Formula, Space group, Theory, Result, measured
barium chromate(VI) (BaCrO4), Cmcm, DFT (r2SCAN), principal component of the electric field gradient at the barium site 3.14 ×10²¹ V/m²; η_Q(Ba) 0.63; absolute value of eQV_zz/h at the barium nucleus 17.9 MHz; maximum barium nuclear quadrupole resonance (NQR) frequency 9.54 MHz; principal component of the electric field gradient at the chromium site -1.27 ×10²¹ V/m²; η_Q(Cr) 0.02, "BaCrO4 (Pnma): field gradient asymmetry 0.16 (for Cr, at room temperature, by nuclear magnetic resonance, on a powder)"
SrLa2MgN, P4/mmm, r²SCAN+rVV10, principal component of the electric field gradient at the nitrogen site 2.45 ×10²¹ V/m²; η_Q(N) 0.00; absolute value of eQV_zz/h at the nitrogen nucleus 1.21 MHz; maximum nitrogen nuclear quadrupole resonance (NQR) frequency 0.907 MHz, -
AgCuSe, Pnma, DFT (r2SCAN), principal component of the electric field gradient at the selenium site 7.37 ×10²¹ V/m²; η_Q(Se) 0.77, -
C22H28Br2N4O2PdS2, P-1, r²SCAN+rVV10, principal component of the electric field gradient at the oxygen site -15.3 ×10²¹ V/m²; η_Q(O) 0.11; absolute value of eQV_zz/h at the oxygen nucleus 9.49 MHz; maximum oxygen nuclear quadrupole resonance (NQR) frequency 2.84 MHz; principal component of the electric field gradient at the sulfur site 18.4 ×10²¹ V/m²; η_Q(S) 0.30, -
CaCuAs, P63/mmc, DFT (r2SCAN), principal component of the electric field gradient at the calcium site -0.33 ×10²¹ V/m²; η_Q(Ca) 0.00; absolute value of eQV_zz/h at the calcium nucleus 0.325 MHz; maximum calcium nuclear quadrupole resonance (NQR) frequency 0.070 MHz; principal component of the electric field gradient at the copper site 9.84 ×10²¹ V/m²; η_Q(Cu) 0.00, -
TiNiRhGa, I-4m2, DFT (r2SCAN), principal component of the electric field gradient at the titanium site -0.24 ×10²¹ V/m²; η_Q(Ti) 0.00; absolute value of eQV_zz/h at the titanium nucleus 1.42 MHz; maximum titanium nuclear quadrupole resonance (NQR) frequency 0.305 MHz; principal component of the electric field gradient at the nickel site -3.52 ×10²¹ V/m²; η_Q(Ni) 0.00, -
PdAsS, Pmn21, DFT (r2SCAN), principal component of the electric field gradient at the arsenic site 14.2 ×10²¹ V/m²; η_Q(As) 0.41; absolute value of eQV_zz/h at the arsenic nucleus 106 MHz; maximum arsenic nuclear quadrupole resonance (NQR) frequency 54.7 MHz; principal component of the electric field gradient at the sulfur site 8.41 ×10²¹ V/m²; η_Q(S) 0.87, -
Cu1 H4 O12 S2 Tb2, P2_1/c, r²SCAN+U, principal component of the electric field gradient at the copper site -9.87 ×10²¹ V/m²; η_Q(Cu) 0.11; absolute value of eQV_zz/h at the copper nucleus 52.5 MHz; maximum copper nuclear quadrupole resonance (NQR) frequency 26.3 MHz; principal component of the electric field gradient at the sulfur site -2.56 ×10²¹ V/m²; η_Q(S) 0.73, -
Ba3 F12 Sc2, P4/mbm, DFT (r2SCAN), principal component of the electric field gradient at the scandium site -2.03 ×10²¹ V/m²; η_Q(Sc) 0.41; absolute value of eQV_zz/h at the scandium nucleus 10.8 MHz; maximum scandium nuclear quadrupole resonance (NQR) frequency 2.28 MHz, -
Sc2Ag3Ga2, Cmmm, DFT (r2SCAN), principal component of the electric field gradient at the scandium site -1.67 ×10²¹ V/m²; η_Q(Sc) 0.71; absolute value of eQV_zz/h at the scandium nucleus 8.89 MHz; maximum scandium nuclear quadrupole resonance (NQR) frequency 1.80 MHz; principal component of the electric field gradient at the gallium site 3.47 ×10²¹ V/m²; η_Q(Ga) 0.45, -
hexagonal lithium aluminum hydroxide chloride, -, r²SCAN+rVV10, principal component of the electric field gradient at the hydrogen site 4.02 ×10²¹ V/m²; η_Q(H) 0.05; absolute value of eQV_zz/h at the hydrogen nucleus 0.278 MHz; maximum hydrogen nuclear quadrupole resonance (NQR) frequency 0.212 MHz; principal component of the electric field gradient at the chlorine site -0.61 ×10²¹ V/m²; η_Q(Cl) 0.00, -
Ag3 Al1 Au12, P4/mmm, DFT (r2SCAN), principal component of the electric field gradient at the aluminum site -0.24 ×10²¹ V/m²; η_Q(Al) 0.00; absolute value of eQV_zz/h at the aluminum nucleus 0.837 MHz; maximum aluminum nuclear quadrupole resonance (NQR) frequency 0.251 MHz, -